formula & space group & case & expt. & functional & remark & result \\
\hline
WMoSe4 & Pmma & sheet, 2 layers & - & PBE+D3(BJ) & - & effective mass of electrons 0.69 mₑ \\
tetragonal ordered Hf0.5Zr0.5SiO4 & I-4m2 & - & - & SevenNet-l3i5 (machine-learned potential) & - & mean atomic volume 11 Å³/atom \\
trigonal SnC3Si20 & P3m1 & - & - & PBE & - & enthalpy of formation 0.2 eV/atom \\
BaTiO3 & Cmm2 & neutral O vacancy (5-fold site), under +2.4% of biaxial strain in the (110) plane, 40-atom cell & - & r2SCAN & doubtful: the moment doesn't fit the electron count, so bands are partly filled on this k-mesh & total spin magnetic moment of the cell 1.778 μB; max. atomic spin moment m_s 0.291 μB \\
CaMoO4 & I41/amd & - & CaMoO4 (I41/a): volume 12.99 Å³/atom (298 K, diffraction) & PBE & - & mean atomic volume 15 Å³/atom \\
triclinic SnSi2CGe2 & P1 & - & - & r2SCAN & - & lattice parameter a 3.754 Å; unit-cell parameter b 7.579 Å; unit-cell edge length c 8.522 Å \\
rhombohedral GaAlO3 & R-3 & N atom occupying an O lattice site, with 16.7% nitrogen & - & PBE & - & total spin magnetic moment of the cell 1 μB; max. atomic spin moment m_s 0.565 μB \\
ordered GaTe0.375Se0.125S0.5 & - & ultrathin sheet & - & MS2 & doubtful & CBM depth below vacuum 4.0 eV \\
K2PtC2 & P-3m1 & (11-20) surface, 10.4 Å film & - & r²SCAN+rVV10 & - & CBM depth below vacuum 1.5 eV \\
In4AlP3As2 & R3m & (11-20) surface, 6.3 Å film & - & HSE06 & - & theoretical energy gap 1.2 eV \\
monoclinic PdAs2 (palladium diarsenide) & C2/c & - & - & LDA & - & enthalpy of formation -0.3 eV/atom \\
C15 YIr2 & Fd-3m & neutral Ir vacancy, 24-atom cell, Ir-rich & - & LDA & doubtful: it includes the strain energy of another functional's geometry & defect formation energy 2.9 eV \\
CuInPI & R3m & (11-20) surface, 10.3 Å film & - & PBEsol & - & theoretical energy gap 0.9 eV \\
tetragonal BaZn2P2(100) & I4/mmm & 7.9 Å slab & BaZn2P2 (I4/mmm): ionisation energy 4.9 eV (powder, photoelectron yield spectroscopy) & PBEsol & - & IP 3.8 eV \\
hexagonal Pb3Sn(0001) & P6_3/mmc & 5.6 Å slab & - & PBE & doubtful & average DOS within approximately ±0.2 eV of the Fermi level 0.583 states/eV per atom \\
monoclinic Li2VO2F (lithium vanadium oxyfluoride) & C2/m & (100) face, 8.8 Å slab & - & r2SCAN & - & work function 3.0 eV \\